Calculated properties

Li$_2$FeInO$_4$ (lithium iron indium oxide) (space group No. 6) / r²SCAN+U / ΔH$_f$: -1.9 eV/atom
Cs$_3$AsO$_4$ (space group No. 8) / r²SCAN / volume: 24 Å^3/atom; vs experiment: Cs3AsO4 (Pnma): volume = 23.30 Å³/atom (diffraction)
Ge$_2$C (space group No. 141) / r²SCAN / ΔH$_f$: 0.6 eV/atom
β-BaCu$_2$S$_2$ / DD-r²SCANH with spin-orbit coupling / calculated bandgap: 1.4 eV; vs experiment: BaCu2S2 (α, Pnma): band gap = 2.3 eV
TaSiAs (space group No. 129) / r²SCAN+rVV10 / current spin polarization P (majority minus minority): 0.0 % / r.m.s. velocity on the Fermi surface: 4.46 10⁵ m/s / minimum plasma frequency over all directions: 2.60 eV / bulk resistivity times mean free path, ρ$_{0λ}$: 30.9 10⁻¹⁶ Ω m² / ρλ along the best axis: 28.0 10⁻¹⁶ Ω m² / resistivity times electron mean free path along the axis where the product is largest: 32.7 10⁻¹⁶ Ω m²
CuAuAl$_2$Te$_4$ (copper gold aluminum telluride) (space group No. 121) / r²SCAN / ΔH$_f$: -0.4 eV/atom
rock-salt SrTe / an optimally tuned hybrid (PBE-based, with a spin-orbit correction) / calculated E$_g$^dir − E$_g$ (optimally tuned hybrid): 0.90 eV
LaPt intermetallic (space group No. 225) / PBEsol, at 300 K with vibrations / PBEsol volume at 300 K including vibrational effects: 26.20 Å^3/atom
SrIrAs (space group P213) / phonons alone in r²SCAN, at 300 K / electron λ$_{mfp}$ (300 K, r2SCAN): 9.6 nm
Ba$_2$Nb$_5$O$_9$ (barium niobium oxide) (space group No. 123) / r²SCAN / width of the hyperbolic energy window: 0.45 eV / C*$_{ab}$: 14 / L* value: 64 / CIELAB a*: -1 / colour coordinate b*: 14 / lowest principal plasma energy: 1.25 eV
GeF$_3$ (space group No. 4) / r²SCAN / bulk modulus B$_0$: 18 GPa
Na$_3$VO$_4$ (sodium vanadium oxide) (space group No. 121) / r²SCAN / ΔH$_f$: -2.3 eV/atom; vs experiment: Na3VO4 (phase not stated): formation enthalpy = -1756 kJ/mol (298 K)
Rb$_6$CdP (rubidium cadmium phosphide) (space group No. 156) / r²SCAN / ΔH$_f$: -0.1 eV/atom
ScAl$_3$O$_3$N$_2$ (space group No. 194) / GW (G₀W₀@r²SCAN) / calculated bandgap: 5.9 eV
KScCr$_2$O$_8$ (potassium scandium chromium oxide) (space group No. 12) / r²SCAN / static dielectric constant: 9
PtSiS (space group R3) / r²SCAN / ΔH$_f$: -0.8 eV/atom
Pt2Ga2Ge2S5 (space group Cmc21) / a learned potential, on a structure that the potential relaxed and DFT didn't / MLIP-relaxed volume (no DFT relaxation): 18.07 Å^3/atom / formation energy from a machine-learning potential on its own relaxed structure without DFT relaxation: -0.657 eV/atom / machine-learned force field energy above the hull of competing phases (MLFF-optimised geometry, not optimised by DFT): 105 meV/atom
LaTeCl (space group No. 129) / r²SCAN+rVV10 / lowest Γ-point optical vibrational wavenumber: 63 cm⁻¹ / highest optical phonon frequency for q → 0 including the nonanalytic term: 247 cm⁻¹
InI (indium iodide) (space group No. 63) / GGA-PBEsol / high-frequency dielectric constant: 11.18 / lowest Γ-point optical vibrational wavenumber: 24 cm⁻¹ / highest optical phonon frequency for q → 0 including the nonanalytic term: 105 cm⁻¹ / average polar-mode frequency ⟨ω⟩: 51 cm⁻¹; vs experiment: electronic permittivity = 7.7
A-type Y$_2$O$_3$ / r²SCAN / static dielectric constant: 19; vs experiment: Y2O3 (Ia-3): static permittivity = 15 (gate dielectric)
Rb$_2$SnO$_3$ (rubidium tin oxide) (space group No. 36) / HSE / calculated bandgap: 3.9 eV
Ca$_2$Nb$_3$O$_6$I (space group No. 165) / r²SCAN / magnetic moment: 0.0 Bohr magnetons per atom
HfAuBe intermetallic (space group No. 194) / r²SCAN / ΔH$_f$: -0.4 eV/atom
RbAgTa$_2$O$_6$ (rubidium silver tantalum oxide) (space group No. 225) / LDA / high-frequency dielectric constant: 6.20 / lowest Γ-point optical vibrational wavenumber: -103 cm⁻¹ / highest optical phonon frequency for q → 0 including the nonanalytic term: 940 cm⁻¹
ThRhSb (thorium rhodium antimonide) (space group No. 216) / r²SCAN / high-frequency dielectric constant: 17.99 / lowest Γ-point optical vibrational wavenumber: 116 cm⁻¹ / highest optical phonon frequency for q → 0 including the nonanalytic term: 158 cm⁻¹
ZrBr$_4$ (zirconium bromide) (space group No. 65) / r²SCAN+rVV10 (remark: without LO-TO splitting) / top zone-centre optical mode: 280 cm⁻¹
LaYS (lanthanum yttrium sulfide) (space group No. 129) / r²SCAN / ΔH$_f$: -1.5 eV/atom
LiSc$_2$O$_3$ (lithium scandium oxide) (space group No. 12) / r²SCAN, from the optical spectrum / conduction-electron plasma energy: 4.12 eV
tetragonal scheelite BiVO$_4$ (space group No. 88) / r²SCAN / conduction-band effective mass: 1.36 m_0
Na$_2$SnF$_6$ (sodium tin fluoride) (space group No. 70) / r²SCAN / high-frequency dielectric constant: 1.83
YCuCl (yttrium copper chloride) (space group No. 164) / r²SCAN / photon-energy span of the optically clear window above the lowest-lying plasmon mode: 0.00 eV / width of the hyperbolic energy window: 0.36 eV / C*$_{ab}$: 33 / L* value: 60 / CIELAB a*: 27 / colour coordinate b*: 20
CsHgF (cesium mercury fluoride) (space group No. 129) / HSE / volume: 37 Å^3/atom